With PBE+D3(BJ), we obtain for hexagonal MoSeTe (#187) (+2% biaxial strain in the (0001) plane) a strain along the (0001) plane normal of -0.853 %.
With DFT-PBEsol, we obtain for rocksalt HfN (#225) (-2.4% biaxial strain in the (001) plane) an electronic density of states near the Fermi level (within about 0.2 eV) of 0.297 states/eV per atom and a Fermi velocity averaged over the Fermi surface of 10.96 10⁵ m/s.
With DFT-PBEsol, we obtain for hexagonal YNbN2S (#187) a softest optical mode frequency at q = 0 (negative if unstable) of 73.57 cm-1.
With GFN1-xTB (tight binding), we obtain for rhombohedral ordered In0.75Ga0.25P (#160) a mean atomic volume of 25.3 Å³/atom.
Calculations on orthorhombic Ge5Sn7 (#25) with DFT-PBEsol yield a formation energy per atom of 0.04 eV/atom.
With DFT-PBEsol, we obtain for Mo2Ir (Fm-3m) an electronic density of states near the Fermi level (within about 0.2 eV) of 1.034 states/eV per atom and a Fermi velocity averaged over the Fermi surface of 3.637 10⁵ m/s.
With DFT (LDA), we obtain for a two-dimensional structure of CrTe2 a work function of 5.13 eV.
Calculations on TiNbN2 (P4/mmm) (+1.6% biaxial strain in the (110) plane) with DFT-PBEsol yield an electronic density of states near the Fermi level (within about 0.2 eV) of 0.484 states/eV per atom, an E_strained − E_unstrained of 11.32 meV per atom and a mean in-plane stress (negative in compression) of 11.63 GPa.
With DFT-PBEsol, we obtain for orthorhombic Ga4Al2P5As (#25) a mean atomic volume of 20.6 Å³/atom.
With rev-vdW-DF2, we obtain for Ba3ZrSn2O9 (P4/mmm) (+1% uniaxial strain along [001], other dimensions held) a theoretical min. direct gap of 1.602 eV.
Calculations on tetragonal CsO2 with MACE-MPA-0 (machine-learned potential) (remark: without LO-TO splitting) yield a highest-frequency Γ mode without LO–TO splitting of 1176 cm-1. Experimentally, CsO2 (I4/mmm) has a highest zone-centre phonon of 1137 cm⁻¹ (300 K, Raman).
Calculations on orthorhombic Na7GdIn4 (#20) with PBE+U yield a formation energy per atom of -0.09 eV/atom.
Calculations on AlAsNP (P3m1) with rev-vdW-DF2 yield a CBM effective mass of 0.47 m_0.
Calculations on LaTiO3 (P3m1) with SevenNet-l3i5 (machine-learned potential) (remark: doubtful: it relaxed to a cell whose proportions differ from the given one's by over 8%) yield a mean atomic volume of 13.9 Å³/atom. Measurements on LaTiO3 (Pm-3m) find a volume of 12.05 Å³/atom (diffraction).
With MACE-MPA-0 (machine-learned potential), we obtain for AuPdSnBi (P3m1) an elastic modulus C44 of 23.22 GPa, a Poisson's ratio (Voigt–Reuss–Hill average) of 0.388, an aggregate compressional wave velocity VP of 2.998 km s⁻¹, an isotropic aggregate VS of 1.281 km s⁻¹ and an elastic Debye temperature θD of 150.5 K.
With HSE06@PBE, we obtain for rhombohedral AlGaO3 (#161) (+1% biaxial strain in the (11-20) plane) a theoretical min. direct gap of 5.585 eV. Experimentally, AlGaO3 (alloy, R-3c) has a band gap of 6.45 eV (film, XPS energy-loss onset).